First-principles data

crystal & space group & system & functional & remark & result & experiment \\
\hline
Zr$_{2}$Te & Cmcm & -3% (010) biaxial strain & DFT-r2SCAN & - & density of states within about 0.2 eV of the Fermi level 0.566 states/eV per atom; energy relative to the unstrained cell 24.38 meV/atom; mean in-plane stress, positive in tension -6.058 GPa & - \\
CaSr$_{3}$Pd & I4mm & - & DFT-PBEsol & - & density of states within about 0.2 eV of the Fermi level 0.734 states/eV per atom; shear modulus (Hill average) 11.48 GPa; Young's modulus (Hill average) 28.37 GPa; elastic constant C11 42.82 GPa; elastic constant C12 10.32 GPa; elastic constant C13 8.89 GPa & - \\
Pt2Co5Cu & Cmmm & - & DFT-r2SCAN & - & density of states within about 0.2 eV of the Fermi level 0.846 states/eV per atom; spin polarisation near the Fermi level -68.87 %; largest spin moment on one atom 2.065 μB; orbital moment of the most magnetic element 0.081 μB & - \\
B2 FeAl & - & shear strain of +4.5% between the [001] and [110] directions & DFT-r2SCAN & - & density of states within about 0.2 eV of the Fermi level 0.886 states/eV per atom; mean Fermi velocity 2.891 10⁵ m/s; spin polarisation near the Fermi level -80.93 %; largest spin moment on one atom 0.921 μB; energy relative to the unstrained cell 6.035 meV/atom; shear stress 4.270 GPa & unstrained FeAl (Pm-3m): ordered moment 0 μB (for Fe) \\
C15 TaV$_{2}$ & - & - & DFT-PBEsol & - & density of states within about 0.2 eV of the Fermi level 1.514 states/eV per atom & - \\
NbPt$_{2}$ & Fd$\bar{3}$m & - & vdW-DF & - & density of states within about 0.2 eV of the Fermi level 1.344 states/eV per atom; shear modulus (Hill average) 97.05 GPa; Young's modulus (Hill average) 253.2 GPa; elastic constant C11 308.2 GPa; elastic constant C12 169.2 GPa; elastic constant C44 121.4 GPa & - \\
MgCrMn$_{2}$B$_{4}$ & Pmmm & - & DFT-PBEsol & - & density of states within about 0.2 eV of the Fermi level 0.449 states/eV per atom; shear modulus (Hill average) 152.1 GPa; Young's modulus (Hill average) 362.9 GPa; Poisson's ratio (Hill average) 0.194; longitudinal speed of sound in a polycrystal 8.638 km/s; transverse speed of sound in a polycrystal 5.325 km/s & - \\
WN & P6$_{3}$/mmc & fixed NbN cell & DFT (LDA) & - & density of states within about 0.2 eV of the Fermi level 0.516 states/eV per atom & - \\
Hf$_{4}$BC$_{3}$ & Pm$\bar{3}$m & - & DFT-r2SCAN & - & density of states within about 0.2 eV of the Fermi level 0.254 states/eV per atom & - \\
ZrPtAl & P-62m & -3% uniaxial strain along [1-100] & DFT-PBEsol & doubtful: the average over energy may be far from the value at the Fermi level itself, and can even change the other way & density of states within about 0.2 eV of the Fermi level 0.684 states/eV per atom & - \\
Ti$_{3}$S$_{4}$Te$_{2}$ & P$\bar{3}$m1 & -2.25% (0001) biaxial strain & DFT (LDA) & - & density of states within about 0.2 eV of the Fermi level 0.415 states/eV per atom & - \\
SrTiB4 & P6/mmm & - & SOGGA & - & density of states within about 0.2 eV of the Fermi level 0.331 states/eV per atom & - \\
Ba$_{2}$AlO$_{4}$ & I4/mmm & - & DFT (LDA) & - & density of states within about 0.2 eV of the Fermi level 1.044 states/eV per atom & - \\
Y$_{3}$TiO & Pm$\bar{3}$m & - & MS-PBEl & - & density of states within about 0.2 eV of the Fermi level 0.895 states/eV per atom; spin polarisation near the Fermi level -17.99 %; largest spin moment on one atom 1.386 μB & - \\
Ti$_{4}$AlC$_{2}$Se & P$\bar{6}$m2 & - & DFT-r2SCAN & - & density of states within about 0.2 eV of the Fermi level 0.248 states/eV per atom & - \\
CuZr & R$\bar{3}$m & - & WC & - & density of states within about 0.2 eV of the Fermi level 1.046 states/eV per atom; mean Fermi velocity 3.966 10⁵ m/s & - \\
Ba2Li6In & P-3m1 & +1.5% uniaxial strain along [0001] & HISS & doubtful: the k-mesh, or the interpolation on it, may be too coarse & density of states within about 0.2 eV of the Fermi level 0.420 states/eV per atom; energy relative to the unstrained cell 0.122 meV/atom; uniaxial stress, positive in tension 0.235 GPa & - \\
Sb$_{4}$SSe$_{5}$ & C2/m & -3.6% equibiaxial strain in (001), other strain components zero & DFT-HSE06 & - & density of states within about 0.2 eV of the Fermi level 0.080 states/eV per atom & - \\
Sc5AsBi4 & Immm & - & DFT-PBEsol & - & density of states within about 0.2 eV of the Fermi level 0.228 states/eV per atom & - \\
In2GaAs3 & Immm & - & DFT-r2SCAN & - & density of states within about 0.2 eV of the Fermi level 0.544 states/eV per atom & - \\
BaPdSn$_{2}$ & Cmcm & - & AM05 & - & density of states within about 0.2 eV of the Fermi level 0.350 states/eV per atom & - \\
Sr$_{6}$ZnIn & Cmmm & - & HSEsol & - & density of states within about 0.2 eV of the Fermi level 0.588 states/eV per atom & - \\
ZrIrAl & P$\bar{6}$2m & fixed ZrIrSn cell & r²SCAN+SOC & - & density of states within about 0.2 eV of the Fermi level 0.601 states/eV per atom & - \\
Ba$_{2}$ScN$_{4}$ & I4/mmm & fixed Ba$_{2}$ScO$_{4}$ cell & DFT-PBEsol & - & density of states within about 0.2 eV of the Fermi level 0.938 states/eV per atom & - \\